Calculated properties

Nb1 Pt2 Se3 Te3 (P3m1) by r²SCAN+D3(BJ) -> density of states within about 0.2 eV of the Fermi level 0.445 states/eV per atom
beta-ZrNBr by rev-vdW-DF2 -> volume 19 Å³ per atom [experiment: ZrNBr (Pmmn): volume = 21.37 Å³/atom (diffraction)]
In4 P4 Te1 Zn1 (R3m) by SCAN -> calculated band gap 0.7 eV
MoRu3Ni2 (Amm2), +2% uniaxial strain along [100] by r2SCAN meta-GGA -> density of states within about 0.2 eV of the Fermi level 1.023 states/eV per atom, energy relative to the unstrained cell 6.662 meV/atom, uniaxial stress, positive in tension 8.197 GPa
Ba1 Hg2 Mg5 (Immm) by DFT (PBEsol) -> calculated band gap 0.0 eV
ZrMo6P4 (P-6m2), on the lattice of ZrFe6P4 by PBEsol+DMFT -> largest lasting moment of a d shell in the paramagnet 0.154 μB, largest instantaneous moment of a d shell 1.693 μB, mass enhancement of the quasiparticles 1.125
Hf1 O1 Sc2 (P63/mmc) by WC -> density of states within about 0.2 eV of the Fermi level 0.835 states/eV per atom
Sn3Ge (I-42d) by rVV10 -> energy of formation 0.1 eV per atom